DFT results

Within r2SCAN+U, orthorhombic CsBiMoO$_{6}$ (Pnma) is found to have a volume per atom of 16.5 Å³/atom.
tetragonal TlCu$_{3}$O$_{4}$ (P4/mmm) was studied in r2SCAN+U+rVV10, where its volume per atom equals 14.5 Å³/atom.
rhombohedral LaWN$_{3}$ was studied in DFT-HSE06, where its volume per atom equals 12.8 Å³/atom.
Within r2SCAN+rVV10, trigonal Ca$_{8}$Ga$_{2}$As$_{2}$Se$_{7}$ (P-3m1) is found to have a volume per atom of 24.9 Å³/atom.
In experiments on LiPd (Pm-3m), the volume is 13.31 Å³/atom (diffraction). Within DFT-r2SCAN, B2 LiPd is found to have a volume per atom of 13.0 Å³/atom.
Within DFT-r2SCAN, tetragonal Mn$_{2}$Si$_{3}$ (P-4c2) is found to have a volume per atom of 12.5 Å³/atom.
Within DFT-r2SCAN, Ac2Si2S7 (P-1) is found to have a volume per atom of 25.7 Å³/atom.
monoclinic Cs$_{2}$GaAlTi$_{2}$O$_{8}$ (P2$_{1}$) was studied in DFT-r2SCAN, where its volume per atom equals 18.6 Å³/atom.
tetragonal BaLa$_{2}$NiO$_{5}$ (I4/mcm) was studied in DFT-r2SCAN, where its volume per atom equals 15.3 Å³/atom.
Within r2SCAN+rVV10, Sr7Mg4Cd13As16 (P3m1) (no spin) is found to have a volume per atom of 24.9 Å³/atom.
Within DFT-r2SCAN, cubic MnNi$_{6}$Ir (Fm-3m) is found to have a volume per atom of 11.4 Å³/atom.
Zr36Cd18N19 (Amm2) was studied in DFT-r2SCAN, where its volume per atom equals 16.8 Å³/atom.